We ran DFT (PBEsol) on In2AlAs2Sb (P3m1) (remark: doubtful) and found that its C44 is 22.69 GPa, its ν (Hill average) is 0.378, its estimated Vickers hardness (empirical correlation) is 2.145 GPa, its v_L (polycrystal) is 3.756 km/s, its polycrystalline transverse sound velocity is 1.661 km/s and its θ_D from the mean sound velocity is 183.0 K. When α-Si3N4 (P31c, no. 159) ((0001) plane strained biaxially by -0.75%) is calculated with DFT-LDA, the orientationally averaged effective hole mass (harmonic average) is 1.457 m_e. When rhombohedral InGaSeTe (R3m, no. 160) ((0001) plane strained biaxially by -1.2%) is calculated with HSE06@PBE, the calculated minimum direct energy gap is 1.164 eV. When KLaSn2O6 (Fm-3m) is calculated with LDA+U, the incompressibility is 179 GPa. We ran DFT (PBEsol) on α-quartz-type AlPO4 (under uniaxial strain of +1.5% in the [11-20] direction) and found that its electron band mass is 0.51 m_e. When tetragonal SnBi2S2Te2 (I-4m2, no. 119) is calculated with DFT (PBE), the lattice parameter along the a axis is 6.122 Å, the cell length c is 11.35 Å, the ρ is 6.683 g/cm^3 and the average nearest-neighbor distance is 2.936 Å. When a 2D sheet of As (biaxial in-plane strain ε = -2%) is calculated with DFT-LDA, the calculated electronic band gap is 0.00 eV. When orthorhombic PbHfO3 (Imma, no. 74) is calculated with DFT (PBE), the calculated electronic band gap is 2.26 eV. Experimentally, PbHfO3 (perovskite, Pbam) has a band gap of 3.4 eV (optical measurement).